Simulation summary

TiAu4 (I4/m), -1.5% uniaxial strain along [100]
functional: r2SCAN+SOC
density of states within about 0.2 eV of the Fermi level: 0.620 states/eV per atom

CaZnRuSi2 (#119)
functional: r²SCAN
lowest optical phonon at the zone centre (negative if imaginary): 146.3 cm⁻¹

NiRu (#221), lattice fixed to that of NiMn
functional: WC
density of states within about 0.2 eV of the Fermi level: 1.253 states/eV per atom
mean Fermi velocity: 3.965 10⁵ m/s
largest spin moment on one atom: 0.000 μB

zinc-blende BeSe (F-43m), +1.5% biaxial strain in the (001) plane
functional: LDA
energy relative to the unstrained cell: 3.119 meV/atom
mean in-plane stress, positive in tension: 2.099 GPa

Zr2TaSn (#63)
functional: r²SCAN
volume: 21.0 Å³/atom

ScMoN3 (#40)
functional: GGA-PBEsol
remark: doubtful
mean electronic relative permittivity: 10.16
mean lattice thermal conductivity at 300 K: 4.222 W/(m K)
mean lattice thermal conductivity at 300 K with a single isotope of each element: 4.242 W/(m K)
long-wavelength refractive index (mean over directions): 3.188

CdPdAu6 (#139)
functional: PET-OMat-S (machine-learned potential)
volume: 17.8 Å³/atom

LaSb2O4Br (P4/mmm)
functional: vdW-DF-cx
lowest optical phonon at the zone centre (negative if imaginary): 66.26 cm⁻¹

Cu2SnS2Se (#44)
functional: LAK
remark: doubtful: so small a gap may close between the k-points
calculated band gap: 0.06 eV

Ti3Pd5 (#123), (001)-plane biaxial strain: +3%
functional: r²SCAN
density of states within about 0.2 eV of the Fermi level: 0.591 states/eV per atom
energy relative to the unstrained cell: 22.12 meV/atom
mean in-plane stress, positive in tension: 7.580 GPa

Mg4CdZnO6 (#164), [0001] axis strained uniaxially by -0.8%
functional: M06-HF
calculated smallest direct gap: 11.72 eV

GeSi3C3Sn (#8)
functional: r²SCAN
volume: 13.8 Å³/atom

LiLa2RuO6 (#12)
functional: GGA-PBEsol
remark: not the ground state
elastic Debye temperature: 373.9 K

Ba2IrO4 (#139), (110)-plane biaxial strain: -0.5%
functional: r²SCAN
lattice constant a: 4.008 Å
lattice constant c: 13.29 Å
density: 8.259 g/cm³
mean distance to the nearest neighbour: 2.206 Å
shortest distance from Ba to its first shell of neighbours: 2.658 Å
longest distance from Ba to its first shell of neighbours: 2.849 Å
lab value: unstrained Ba2IrO4 (K2NiF4-type layered perovskite, tetragonal, I4/mmm): a = 4.03, c = 13.333 Å

LaPtIrGe2 (#119)
functional: SevenNet-0 (machine-learned potential)
volume: 19.4 Å³/atom

KLi3O2 (#224)
functional: r²SCAN
electron effective mass: 0.55 m_e

Sr6Bi3IBr2 (#12), (001)-plane biaxial strain: +3%
functional: HSE
lattice constant a: 8.717 Å
lattice constant b: 15.09 Å
lattice constant c: 7.957 Å
density: 4.907 g/cm³
mean distance to the nearest neighbour: 3.372 Å
shortest distance from Sr to its first shell of neighbours: 3.300 Å

Al2Ga2AsSb3 (#25)
functional: GGA-PBEsol
volume: 27.2 Å³/atom

NaAlAsH (#186), [11-20] axis strained uniaxially by +2%
functional: DD-PBE0
calculated smallest direct gap: 3.343 eV

Y4AlGa3O12 (P-1)
functional: HSE06+BSE
refractive index at 589 nm with excitons: 2.087

HfTa (#227), lattice fixed to that of HfW
functional: HISS
remark: without LO-TO splitting
highest zone-center phonon: 172 cm-1

Mg2Y3Ag (#123)
functional: GGA-PBEsol
volume: 25.2 Å³/atom

AlPSe4 (#82)
functional: LDA
formation energy: -0.35 eV/atom

Mg2Cu3S4Te (#160), [0001] axis strained uniaxially by +1.5%
functional: HSE
volume: 21.3 Å³/atom

BaZrV2O8 (#164)
functional: PET-OMat-S (machine-learned potential)
shear modulus (Hill average): 26.92 GPa
Young's modulus (Hill average): 70.61 GPa
elastic constant C11: 118.8 GPa
elastic constant C12: 60.22 GPa
elastic constant C13: 34.38 GPa
elastic constant C33: 84.21 GPa

ullmannite-type IrBiTe
functional: DD-PBE0+SOC
calculated smallest direct gap: 0.870 eV

Zr4Sc2C3 (#12)
functional: LDA
formation energy: -0.62 eV/atom

chalcopyrite cadmium germanium arsenide
functional: r²SCAN
formation energy: -0.16 eV/atom
lab value: formation enthalpy = -64.8 kJ/mol

2H-tungsten disulphide (#194), +3.38% shear, axes [11-20] and [0001]
functional: r2SCAN+D3(BJ)
energy relative to the unstrained cell: 1.053 meV/atom
shear stress: 0.535 GPa

Ni3Au3Pd2 (#21)
functional: vdW-DF-cx
remark: doubtful: it includes the strain energy of another functional's geometry
formation energy: 0.10 eV/atom

TiAl3 (titanium trialuminide) (#69)
functional: rev-vdW-DF2
volume: 15.9 Å³/atom

SnGe3Te4 (P3m1)
functional: BEEF-vdW
volume: 35.6 Å³/atom